| crystal | symmetry | system | theory | result | measured |
|---|---|---|---|---|---|
| CuGeAsTe | R3m | - | r²SCAN+rVV10 | density 5.81 g/cm³; energy above competing phases 50 meV/atom; cohesive energy 3.48 eV/atom; states at Fermi level 0.25 per eV per atom | - |
| Ni2BaP8 | Imm2 | - | DFT (r2SCAN) | highest vibration at Γ, without the longitudinal shift 519 cm⁻¹; lowest optical vibration -38 cm⁻¹ | - |
| IrWB4 | Pmma | - | DFT (r2SCAN) | shear modulus 219 GPa; Young's modulus 535 GPa | - |
| CsAuZn2 | R3m | - | DFT (r2SCAN) | density 6.51 g/cm³; energy above competing phases -29 meV/atom; cohesive energy 1.98 eV/atom; states at Fermi level 0.35 per eV per atom | - |
| Ta3W2B12 | R-3m | - | DFT (r2SCAN) | volume 9.2 Å³ per atom | - |
| 1T-GeTe2 | P-3m1 | - | G0W0 from r²SCAN | inelastic mean free path of electrons at 5 eV by G0W0 1.3 nm; lifetime of holes at 2 eV by G0W0 2.5 fs; inelastic mean free path of holes at 2 eV by G0W0 1.8 nm | - |
| NiCoP6 | C2/m | spin-orbit: if heavy | anisotropic Eliashberg theory in r²SCAN | superconducting temperature by anisotropic Eliashberg theory in r2SCAN, with any correction for spin-orbit coupling 3.2 K | - |
| indium monosulfide | P-3m1 | - | HSE06+D3 | volume 25.3 Å³ per atom | InS (Pnnm): volume = 23.29 Å³/atom (diffraction) |
| TmTa5B12 | P6/mmm | - | DFT (r2SCAN) | density 11.83 g/cm³; states at Fermi level 0.267 per eV per atom | - |
| Zn2S | Pa-3 | - | hybrid DFT (HSE06) | formation energy -0.11 eV per atom | - |
| GaLi2Na | Fm-3m | - | r²SCAN, from the optical spectrum | plasma energy of the free electrons 5.92 eV | - |
| ZrSc6Te9 | P-31m | wavelength: 633, thickness: 10 | DFT (r2SCAN) | mean absorption of a small sphere in water from 400 to 700 nm 10.3 μm² per μm³; mean absorption of a small sphere in water from 700 to 1350 nm 13.7 μm² per μm³; mean ε2 of the transitions between bands from 800 to 2500 nm 7.6 | - |
| SnSr3BaS5 | P1 | - | at 0 K, r²SCAN+rVV10 | largest clamped Pockels coefficient r 10.28 pm/V; clamped n³r in the best direction 125.3 pm/V; largest clamped n³r over the permittivity along the field 7.07 pm/V | - |
| Cs4Zn7Sn6Sb10 | R3c | (11-20) surface | DFT (r2SCAN) | surface energy 0.38 J/m² | - |
| SnPt2SiSe2 | P2_1 | - | r²SCAN+rVV10 | bulk modulus 132 GPa | - |
| Na2KPO4 | Pna2_1 | - | DFT (r2SCAN) | electronic permittivity 2.29; lowest optical vibration at Γ 34 cm⁻¹; highest vibration at Γ, with the longitudinal shift 1102 cm⁻¹; mean frequency of the polar vibrations 147 cm⁻¹ | - |
| NbTaCa2N4 | P2/m | - | DFT (r2SCAN) | density 7.06 g/cm³; energy above competing phases 36 meV/atom; cohesive energy 6.12 eV/atom; states at Fermi level 0.35 per eV per atom | - |
| PdNiO3 | R3c | - | r²SCAN+U | calculated band gap 0.68 eV | - |
| CuRu5V3Ge | R-3m | - | DFT (r2SCAN) | net magnetic moment 0.00 μB per atom | - |
| CuTlO2 | Cmcm | - | r²SCAN+U | volume 16.8 Å³ per atom | - |
| SnCd4HgCs2Se8 | C2/c | temperature: 300 | r²SCAN+rVV10 | lattice thermal conductivity in its best direction at 300 K by the Boltzmann equation in r2SCAN 0.28 W/(m K); mean lattice thermal conductivity with one isotope of each element at 300 K by the Boltzmann equation in r2SCAN 0.26 W/(m K); share of the heat-carrying phonons' scattering that is by four-phonon collisions at 300 K by the Boltzmann equation in r2SCAN 30.9 %; free path beyond which half of the heat is carried at 300 K by the Boltzmann equation in r2SCAN 2.9 nm; lattice thermal conductivity along a at 300 K by the Boltzmann equation in r2SCAN 0.28 W/(m K); lattice thermal conductivity along b at 300 K by the Boltzmann equation in r2SCAN 0.28 W/(m K) | - |
| HgBa2Te3 | Pnma | temperature: 900, bands: hse06, carriers: holes, doping: 19 | AMSET without the carriers' screening of phonons (r²SCAN's bands fitted to HSE06's, with spin-orbit coupling) | mobility of holes at 900 K by AMSET 2 cm²/(V s); mobility of holes at 900 K by AMSET along the second-best axis 2 cm²/(V s); share of polar phonons in the pure crystal's scattering of holes at 900 K 99 %; rate at which polar phonons scatter holes in the pure crystal at 900 K 601.0 per ps; mobility with 10¹⁹ holes per cm³ at 900 K by AMSET 2 cm²/(V s); conductivity with 10¹⁹ holes per cm³ at 900 K by AMSET 3 S/cm | - |
| copper(I) vanadate | I-42m | - | r²SCAN+U | density 5.40 g/cm³; energy above competing phases 6 meV/atom | - |
| Ga6In3Cu37Si6 | R3m | - | DFT (r2SCAN) | density 8.36 g/cm³; energy above competing phases 52 meV/atom; cohesive energy 3.82 eV/atom; states at Fermi level 0.16 per eV per atom | - |